HSE predicts that TaNb3N4 (space group Pmm2, No. 25) (external pressure of 1.5 GPa) has a computed bandgap energy of 0.9 eV.

HSEsol predicts that Ba2SrSn3O9 (space group Pm) (on the lattice of Ba2SrTi3O9) has a computed Eg (direct) of 3.917 eV.

HSE gives TiSnS4 (space group I-4m2, No. 119) (external pressure of 4.5 GPa) a computed Eg (direct) of 1.280 eV.

Measurements on LaTe2 (P4/nmm) find a volume of 31.74 Å³/atom (diffraction). r2SCAN+D3(BJ) gives LaTe2 (space group Pa-3) a volume of 39 Å³ per atom.

PBE0@PBE predicts that RbH2PO3Te (space group Cm, No. 8) (in the KH2PO3Te lattice) has a computed bandgap energy of 4.9 eV.

As measured, SiO2 (amorphous) at ambient pressure has a static permittivity of 3.78 (298 K). GGA-PBE gives stishovite (SiO2) (space group P42/mnm) (at 12 GPa) an εs of 10.

r²SCAN gives KCoVO4 (space group Pnma, No. 62) a magnetic moment per atom of 0.0 μB per atom.

GGA-PBE gives SnSi5 (space group P3m1) (on the lattice of GeSi5) an average nearest-neighbor distance of 2.338 Å and a ⟨dNN⟩ (Sn site, 4-fold coordination) of 2.487 Å.

Stillinger-Weber (force field) gives Zn5Se2Te3 (space group R3m, No. 160) (ε_biax = -3.6% in the (0001) plane) a volume of 25 Å³ per atom.

PBE+U predicts that Gd3AlS4Se2 (space group Cmc21, No. 36) has an a-axis lattice constant of 10.96 Å, a cell parameter along the b axis of 13.73 Å and a c-axis length of 6.604 Å.

In experiments on SiC (3-layer polytype, F-43m), the highest zone-centre phonon is 795 cm⁻¹ (Raman). revPBE predicts that 4H-SiC (remark: without LO-TO splitting) has a maximum zone-center phonon frequency (no LO-TO splitting) of 902 cm^-1.

MACE-MPA-0 (machine-learned potential) predicts that ScCu2AlO4 (space group P-3m1, No. 164) has a frequency of the lowest Γ-point optical mode (negative values denote imaginary frequencies) of 58.91 cm^-1.